Simulation summary

Q: What does HSE06 give for a sheet of TiSnPtS6 in Cm (1 layer)?
A: The calculated minimum direct band gap is 1.779 eV and the mh* (harmonic average over directions) is 0.390 m_e.

Q: What does LDA give for a substitutional scandium impurity at the lanthanum site (Sc_La) in La3TiBi5 in P6_3/mcm (1 in 12) (remark: doubtful: it includes the strain energy of another functional's geometry)?
A: The substitution energy E_sub is 1.24 eV.

Task: estimate the r²SCAN+rVV10 result for a (1 1 0)-oriented Ba2Zr3O8 surface in C2/m (5.7 Å film).
Answer: surface energy σ 1.04 J/m²

Task: estimate the r²SCAN+D3(BJ) result for an atomically thin sheet of β-TcCl3 (1 layer).
Answer: electronic density of states near the Fermi level (within about 0.2 eV) 0.763 states/eV per atom

Task: estimate the r²SCAN+SOC result for a (10-10)-oriented NbCu2 surface in P6_3/mmc (8.4 Å film).
Answer: electronic density of states near the Fermi level (within about 0.2 eV) 0.992 states/eV per atom

Q: What does HSE06 give for a neutral fluorine vacancy (V_F) in CaH2F4 in Fddd (28-atom cell) (remark: doubtful: two programs disagree under PBEsol)?
A: The largest on-site spin moment is 0.343 Bohr magnetons.

Q: What does SG4 give for LaTeO4F in C2/m?
A: The effective mass of electrons is 0.98 m_e.

Task: estimate the r²SCAN result for neutral hydrogen in an interstitial position (H_i) in Ru6Pt in C2/m (35-atom cell).
Answer: electronic density of states near the Fermi level (within about 0.4 eV) 0.952 states/eV per atom

Task: estimate the r²SCAN result for neutral antisite palladium on the indium sublattice (Pd_In) in PtPd2In in P4/mmm (32-atom cell).
Answer: average outward displacement of the defect's nearest neighbors -0.016 angstrom and maximum atomic displacement in the host lattice 0.021 angstrom

Q: What does HSE06 give for a substitutional molybdenum impurity at the magnesium site (Mo_Mg) (4-fold site) in Mg3Nb6O11 in P-3m1 (1 in 6) (remark: doubtful: the moment doesn't fit the electron count, so bands are partly filled on this k-mesh)?
A: The calculated max. energy gap near EF is 0.483 eV, the calculated electronic gap between occupied and empty levels is 0.000 eV, the net magnetic moment of the simulation cell (spin only) is 1.5 Bohr magnetons and the largest on-site spin moment is 1.768 Bohr magnetons.

Task: estimate the LDA result for a (11-20)-oriented Zr4RuAlC2 surface in P-6m2 (4.9 Å film).
Answer: workfunction 3.27 eV

Task: estimate the HSE06 result for a (1 0 0)-oriented Au3AgSn2 surface in Cmcm (12.0 Å film) (remark: doubtful: it includes the strain energy of another functional's geometry).
Answer: surface energy σ 0.47 J/m²

Q: What does SevenNet-0 (machine-learned potential) give for the (100) surface of ScHf2Zn9 in C2/m (12.5 Å film)?
A: The surface energy σ is 1.25 J/m².

Q: What does GAM give for a substitutional tungsten impurity at the scandium site (W_Sc) (13-fold site) in Sc4HfRu in P4/mmm (1 in 16)?
A: The electronic density of states near the Fermi level (within about 0.4 eV) is 1.120 states/eV per atom.

Q: What does SevenNet-l3i5 (machine-learned potential) give for Mn3CuO4 in Fmmm?
A: The cell volume per atom is 12.6 Å³/atom.

Task: estimate the HSE06 result for O substituting for N (site 1 of 3) in ScHf4N5 in C2/m (1 in 15).
Answer: substitution energy E_sub -0.75 eV

Task: estimate the SCAN+rVV10 result for GdNbO4 in C2/c.
Answer: largest on-site spin moment 6.829 Bohr magnetons

Task: estimate the r²SCAN+SOC result for Ba2PbF6 in Immm.
Answer: effective mass of electrons 1.48 m_e

Task: estimate the r²SCAN result for the (010) surface of SnSi3C in Imm2 (7.5 Å film).
Answer: electronic density of states near the Fermi level (within about 0.2 eV) 0.155 states/eV per atom

Q: What does PBEsol give for a (1 0 0)-oriented BaPd2GeAs surface in I4/mmm (8.8 Å film)?
A: The surface energy σ is 1.02 J/m².

Q: What does PBEsol give for a substitutional cadmium impurity at the scandium site (Cd_Sc) in KScTi2O6 in C2/c (1 in 4)?
A: The net magnetic moment of the simulation cell (spin only) is 1 Bohr magnetons and the largest on-site spin moment is 0.105 Bohr magnetons.

Task: estimate the r²SCAN+rVV10 result for a (1 0 0)-oriented BeAg2SnSe4 surface in I-4 (11.8 Å film) (remark: doubtful: it includes the strain energy of another functional's geometry).
Answer: surface energy σ 0.88 J/m²

Task: estimate the HSE06 result for EuFeO3 in Pnma (remark: not the ground state; doubtful: the run may have ended in a false, metastable or unconverged electronic or spin state).
Answer: calculated E_gap 0.00 eV
Experiment gives EuFeO3 (Pnma) a band gap of 2.5 eV (film, spectroscopic ellipsometry).

Task: estimate the PBEsol result for Al substituting for Se in BiSeO3Cl in P212121 (1 in 4) (remark: doubtful).
Answer: substitution energy E_sub -2.08 eV

Q: What does PBEsol give for a (0 1 0)-oriented NiAu5Cu6 surface in Cmmm (5.8 Å film) (remark: doubtful)?
A: The workfunction is 4.96 eV.

Task: estimate the r²SCAN result for a substitutional nickel impurity at the chromium site (Ni_Cr) (site 1 of 3) in Cr3HfTi2N6 in P3m1 (1 in 12) (remark: doubtful: two programs disagree under PBEsol).
Answer: substitution energy E_sub 1.83 eV

Q: What does r²SCAN-L give for Mg2CrMn3S8 in R-3m?
A: The electronic density of states near the Fermi level (within about 0.4 eV) is 0.374 states/eV per atom, the near-EF spin polarization is 97.23 % and the largest on-site spin moment is 3.851 Bohr magnetons.

Task: estimate the PBEsol result for the (001) surface of YWN3 in Cmcm (6.0 Å film).
Answer: surface energy σ 1.10 J/m²

Q: What does HSE12s give for the (001) surface of NaCuF3 in Pnma (8.1 Å film) (remark: doubtful: it includes the strain energy of another functional's geometry)?
A: The surface energy σ is 0.35 J/m².

Q: What does optB88-vdW give for a (1 1 0)-oriented MoRh3Zn2 surface in P4/mmm (6.0 Å film)?
A: The calculated E_gap is 0.00 eV.

Q: What does PBEsol give for Fe substituting for Nb in Li3NbO4 in I-43m (1 in 4)?
A: The substitution energy E_sub is 6.05 eV.

Task: estimate the HSE06 result for a neutral lithium vacancy (V_Li) (site 6 of 6) in Li6CuB4O10 in P1 (42-atom cell, from the pure elements).
Answer: E_form 3.47 eV